First-principles data

- PdCu5Sn2 (Pm): SevenNet-0 (machine-learned potential) formation energy -0.12 eV atom⁻¹
- Hf3Mo3C2N4 (P3m1), -0.75% biaxial strain in the (11-20) plane: PET-MAD-S 1.6 (machine-learned potential) cell volume per atom 11.1 A^3/atom
- ordered Sr2.5Ca0.5Sn0.5Ge0.5O (Amm2): optB88-vdW formation energy -1.82 eV atom⁻¹
- MoAl2 (P4/mmm), +0.75% biaxial strain in the (001) plane: PET-OMat-S (machine-learned potential) (remark: without LO-TO splitting) ω_max(Γ) 370 cm^-1
- MoSiC2 (P3m1): PET-OMat-S (machine-learned potential) C44 32.45 GPa
- 2H-AlP, at 3 GPa: GFN1-xTB (tight binding) cell volume per atom 20.7 A^3/atom
- NaS (F-43m): PBE+D3(BJ) DOS(EF) 3.657 states/eV per atom, avg. Fermi velocity vF 1.201 10⁵ m/s, E − E(P-62m) 832.8 meV/atom
- Ba3Sc2O6 (I4/mmm): PBEsol cell volume per atom 16.3 A^3/atom
- γ-SnF2: PET-OMAD-S (machine-learned potential) cell volume per atom 17.5 A^3/atom [experiment: SnF2 (P212121): volume 18.11 Å³/atom (diffraction)]
- In3AlGa2As6 (P31m): SCAN calculated Eg^dir 0.242 eV
- ZrNbIr2 (Amm2): rSCAN (remark: doubtful: it includes the strain energy of another functional's geometry) formation energy -0.75 eV atom⁻¹
- TiTaAl6 (Cmmm), -3% biaxial strain in the (001) plane: PET-MAD-S 1.6 (machine-learned potential) strain energy per atom 27.41 meV/atom, mean in-plane stress (negative in compression) -10.20 GPa